Computed values

We ran r²SCAN+rVV10 on RbTa2AsS2 (R-3m) (no spin) and found that its volume is 19.5 Å³/atom.

We ran DFT-PBE on Rh2KP2 (I4/mmm, No. 139) and found that its volume is 20.5 Å³/atom. As measured, Rh2KP2 (I4/mmm) has a volume of 19.59 Å³/atom (diffraction).

We ran DFT (r2SCAN) on Na2PtO2 (Immm) and found that its volume is 13.5 Å³/atom. Experiment gives it a volume of 13.71 Å³/atom (diffraction).

When AlLiO2 (I-42d, No. 122) is calculated with DFT (r2SCAN), the volume is 10.1 Å³/atom. Measurements on AlLiO2 (P41212) find a volume of 10.43 Å³/atom (345 K, diffraction).

When KP4N7 (Pmn21) is calculated with DFT (r2SCAN), the volume is 11.7 Å³/atom.

When LaTiSbO6 (P312) is calculated with r²SCAN+rVV10, the volume is 13.5 Å³/atom.

When BiPO4 (C2221) is calculated with DFT (r2SCAN), the volume is 14.2 Å³/atom. When BiPO4 (P21/m) is measured, the volume is 13.44 Å³/atom (diffraction).

We ran vdW-DF-cx on RhTeCl (Pmmn, No. 59) and found that its volume is 23.2 Å³/atom.

We ran DFT (r2SCAN) on MgNi3B2 (P6222) and found that its volume is 9.8 Å³/atom.

When Ga2BeSe4 (I-4, No. 82) is calculated with DFT (r2SCAN), the volume is 22.4 Å³/atom.

When AlGaLa (P-6m2, No. 187) is calculated with DFT-PBEsol, the volume is 23.8 Å³/atom.

When InYO2 (R-3m, No. 166) is calculated with DFT (r2SCAN), the volume is 17.9 Å³/atom.